Simulation summary

NaFeS₂ [I-42d, No. 122] by GGA-PBEsol => volume 21.8 Å³/atom [experimental value: NaFeS2 (I222): volume = 22.84 Å³/atom (diffraction)]
Be₄SiN₄ [P3m1, No. 156] by r2SCAN meta-GGA => volume 7.5 Å³/atom
PtZn [I4/mmm], no spin by r2SCAN+rVV10 => volume 16.3 Å³/atom [experimental value: PtZn (P4/mmm): volume = 14.40 Å³/atom (diffraction)]
Tb3GaO6 [Cmc21] by r2SCAN meta-GGA => volume 13.4 Å³/atom [experimental value: volume = 13.64 Å³/atom (diffraction)]
W₂Be₁₀C₇ [R3m, No. 160] by r2SCAN+rVV10 => volume 7.4 Å³/atom
Hf6Ir7Al16 [Fm-3m] by r2SCAN meta-GGA => volume 15.8 Å³/atom
Ba5Pb3 [I4/mcm], no spin by r2SCAN meta-GGA => volume 45.4 Å³/atom
EuAuSb [P6₃/mmc, No. 194] by r2SCAN meta-GGA => volume 26.9 Å³/atom [experimental value: volume = 26.70 Å³/atom (diffraction)]
MnMoCl₆ [R-3, No. 148] by r2SCAN+U+rVV10 => volume 22.6 Å³/atom
LiCeCo [Pnma] by r2SCAN meta-GGA => volume 18.2 Å³/atom
Ru₂B [P6₃/mmc, No. 194] by r2SCAN meta-GGA => volume 11.3 Å³/atom
Li2YGa [Pmma] by GGA-PBE => volume 21.3 Å³/atom
Ac₂MnMoO₆ [P-1, No. 2] by r2SCAN+U => volume 13.8 Å³/atom
orthoferrite YFeO₃ by GGA-PBE => volume 11.4 Å³/atom [experimental value: volume = 11.19 Å³/atom (diffraction)]
CoF3 [Ibam] by r2SCANh => volume 13.2 Å³/atom [experimental value: CoF3 (R-3c): volume = 12.09 Å³/atom (diffraction)]
Cs2MoCl4 [P4/mmm] by HSE06 hybrid DFT => volume 38.6 Å³/atom
LiReF₈ [P4/nnc, No. 126] by r2SCAN meta-GGA => volume 12.1 Å³/atom
BaCaBe₄N₄ [P4/mcc, No. 124] by r2SCAN+rVV10 => volume 12.0 Å³/atom
YOs₂Si₂ [I4/mmm, No. 139] by GGA-PBE => volume 16.9 Å³/atom
MnBe [Pm-3m, No. 221] by GGA-PBE => volume 9.9 Å³/atom
GeO₂ [I4/m, No. 87] by HSE06 hybrid DFT => volume 11.3 Å³/atom [experimental value: GeO2 (P42/mnm): volume = 9.21 Å³/atom (diffraction)]
YF₃ [Cmcm, No. 63] by GGA-PBE => volume 12.4 Å³/atom [experimental value: YF3 (Pnma): volume = 11.96 Å³/atom (diffraction)]
FeSeBr7 [Pc] by r2SCAN+rVV10 => volume 33.3 Å³/atom [experimental value: volume = 34.04 Å³/atom (diffraction)]
Ti₂PTe₂ [R-3m, No. 166] by GGA-PBE => volume 23.4 Å³/atom
MnNi₂Be₂ [P4mm, No. 99] by r2SCAN meta-GGA => volume 9.7 Å³/atom
Mo₂Ru₆H₃ [P-3m1, No. 164] by GGA-PBE => volume 10.9 Å³/atom
Rb₄I₃ [I4/mmm, No. 139] by r2SCAN+rVV10 => volume 48.0 Å³/atom
LaPd₃Au₂ [P6/mmm, No. 191] by r2SCAN meta-GGA => volume 19.5 Å³/atom
LiCoMnO4 [Imma] by PBE+U => volume 9.6 Å³/atom
Li₄Pd [I4/m, No. 87] by r2SCAN meta-GGA => volume 15.4 Å³/atom
CaFeO₂Cl [C2/m, No. 12] by r2SCAN+U => volume 16.3 Å³/atom [experimental value: volume = 16.21 Å³/atom (diffraction)]
BaSiOTe₂ [P2₁2₁2₁, No. 19] by HSE06+D3 => volume 27.2 Å³/atom